First-principles data

| Formula | Symmetry | Case | Method | Remark | Result | experiment |
|---|---|---|---|---|---|---|
| AlC2Mo2V | P63/mmc | - | r²SCAN | - | basal-plane resistivity due to electron-phonon scattering at 300 K 24.58 micro-ohm cm; phonon-limited electrical resistivity ρc at 300 K 89.77 micro-ohm cm; e-ph coupling constant 0.584; electronic mean free path at T = 300 K 3.640 nm | - |
| RbLiZrF6 | P312 | - | PET-MAD-S 1.6 (machine-learned potential) | without LO-TO splitting | ω_max(Γ) 569 1/cm | - |
| magnesium metagermanate | P21/m | biaxial ε∥ = +1.2%, (001) plane | LMBJ | - | computed bandgap energy 5.8 eV | unstrained MgGeO3 (Pbca): optical gap = 5.68 eV (polycrystal, 295 K, diffuse reflectance) |
| PtCuGa4 | P4/mmm | - | r²SCAN | - | basal-plane resistivity due to electron-phonon scattering at 300 K 10.27 micro-ohm cm; phonon-limited electrical resistivity ρc at 300 K 11.01 micro-ohm cm; e-ph coupling constant 0.544; electronic mean free path at T = 300 K 9.339 nm | - |
| HfSSe | P21/m | - | r2SCAN+rVV10 | - | average distance from the Hf site to its 6 nearest neighbors 2.605 Å | - |
| BaNSnSr2 | P4/mmm | - | LDA | - | E_f -0.8 eV per atom | - |
| BLaPtRh2 | P4/mmm | - | HSE06 | doubtful: it includes the strain energy of another functional's geometry | E_f -0.9 eV per atom | - |
| As4BeGe2Mg | I-4 | - | SOGGA11 | - | mean atomic volume 22 Å^3/atom | - |
| LaTiCu2Ga | I-4m2 | - | PET-MAD-S 1.6 (machine-learned potential) | - | E_f -0.3 eV per atom | - |
| CsLiS | P63/mmc | - | LDA | - | E_f -1.3 eV per atom | - |
| BrH3Sr2 | P-3m1 | - | PET-OMat-S (machine-learned potential) | - | mean atomic volume 18 Å^3/atom | - |
| Cr3Nb | Immm | - | r²SCAN | - | average DOS within approximately ±0.2 eV of the Fermi level 0.572 states/eV per atom; mean Fermi velocity ⟨vF⟩ 5.274 10⁵ m/s | - |
| In2LaZn | C2/m | - | r2SCAN+D3(BJ)-ATM+SOC | - | mean atomic volume 25 Å^3/atom | - |
| BaSr | P63/mmc | - | r²SCAN | doubtful | bulk resistivity at room temperature 68 micro-ohm cm | - |
| magnesia | Fm-3m | biaxial ε∥ = +1.2%, (110) plane | LDA | - | mean atomic volume 9 Å^3/atom | unstrained MgO (Fm-3m): volume = 9.35 Å³/atom (300 K, diffraction) |
| LaInF6 | Fm-3m | -1% biaxial strain in the (001) plane | HSE06 | - | computed bandgap energy 8.2 eV | - |
| AlAs3Ga7N5 | P3m1 | - | SevenNet-0 (machine-learned potential) | - | B0 68 GPa | - |
| GeMgNa2Te4 | I-42m | - | r²SCAN | - | E_f -0.7 eV per atom | - |
| KRbNa2ZrS3Se | Cm | - | vdW-DF3-opt1 | doubtful | harmonic average of the effective mass of holes over crystal directions 3.921 m_0 | - |
| CaInP | P3m1 | - | PBEsol | - | computed bandgap energy 0.5 eV | - |
| CoNi3Pt2 | P3m1 | - | HSE06 | - | computed bandgap energy 0.0 eV | - |
| Hf3S2Zr | P-3m1 | - | PET-OMat-S (machine-learned potential) | - | B0 131 GPa | - |
| Au2Cl3Na | I4/mmm | using the NaAg2Cl3 cell parameters | PBEsol | - | average DOS within approximately ±0.2 eV of the Fermi level 0.248 states/eV per atom | - |
| Ba2CaTe3 | P-3m1 | - | PBEsol | - | C13 26.22 GPa; C33 52.93 GPa; C44 27.98 GPa; Poisson's ratio (Voigt–Reuss–Hill average) 0.265; longitudinal wave velocity of the polycrystalline aggregate 3.449 km/s; polycrystalline transverse sound velocity 1.950 km/s | - |
| GeMgO6Sc2 | P-3m1 | biaxial ε∥ = +1.6%, (0001) plane | r²SCAN | - | E_strained − E_unstrained 3.700 meV atom⁻¹; mean in-plane normal stress in the tension-positive convention 3.042 GPa | - |
| BiN2F5 | Immm | - | LDA | doubtful: it relaxed to a cell whose proportions differ from the given one's by over 8% | frequency of the lowest Γ-point optical mode (negative values denote imaginary frequencies) -57.35 1/cm | - |
| BiO2Y2 | I4/mmm | biaxial ε∥ = +1.2%, (100) plane | SevenNet-l3i5 (machine-learned potential) | - | mean atomic volume 21 Å^3/atom | - |
| NbSe4Ti | P-3m1 | - | r2SCAN+D3(BJ) | - | average DOS within approximately ±0.2 eV of the Fermi level 0.473 states/eV per atom | - |
| LaSbO3 | R3m | - | PBEsol | - | conduction-band effective mass 0.79 m_0 | - |
| half-Heusler GePtTi | - | -1% uniaxial strain parallel to [001] | WC | - | mean atomic volume 17 Å^3/atom | - |
| B2LuRh3 | P6/mmm | - | r²SCAN | - | average DOS within approximately ±0.2 eV of the Fermi level 0.366 states/eV per atom; Drude plasma energy ħω_p averaged over directions 4.959 eV; Drude ħω_p (ab-plane component) 2.750 eV; ωp ∥ c 7.659 eV; ρ0λ averaged over transport directions 12.61 10⁻¹⁶ Ω m²; ρλ perpendicular to the c-axis 32.77 10⁻¹⁶ Ω m² | - |
| YIn2AlN4 | Cmmm | - | r²SCAN | - | ρ 6.930 g/cm3; nearest-neighbor distance averaged over all atoms 2.204 Å; unit-cell edge length a 6.491 Å; lattice parameter b 9.065 Å; c lattice constant 3.271 Å; average distance from the Y site to its 6 nearest neighbors 2.414 Å | - |